DFT results

Within PET-OMat-S (machine-learned potential), Ba2SrWO6 (space group C2/m) is found to have a volume of 16 Å³ per atom. Within r2SCAN+SOC, Cu3AuAl4 (space group P4/mmm) is found to have a volume of 14 Å³ per atom. Within DFT-HSE06, LiRuF6 (space group P312) is found to have a volume of 12 Å³ per atom. Within DFT-r2SCAN, Zn3In2O6 (space group R3m) is found to have a volume of 13 Å³ per atom. Within r2SCAN+rVV10, Sn2TeS2 (space group C2/m) is found to have a volume of 26 Å³ per atom. Within DFT-r2SCAN, NbW2RuC4 (space group Cmm2) is found to have a volume of 10 Å³ per atom. cubic BZO (space group Pm-3m) was studied in optB86b-vdW, where its volume equals 15 Å³ per atom. In the lab, BaZrO3 (Pm-3m) shows a volume of 14.73 Å³/atom (diffraction). InAl4Sb4As (space group R3m) was studied in MS2, where its volume equals 29 Å³ per atom. CsInBiH (space group P3m1) was studied in r2SCAN+D3(BJ)-ATM, where its volume equals 33 Å³ per atom. Within DFT-PBEsol, InGa2Al3Sb6 (space group P3m1) is found to have a volume of 30 Å³ per atom. Within optPBE-vdW, D0c Pt3Al is found to have a volume of 15 Å³ per atom. Cs2RbScF6 (space group Fm-3m) was studied in TM, where its volume equals 20 Å³ per atom.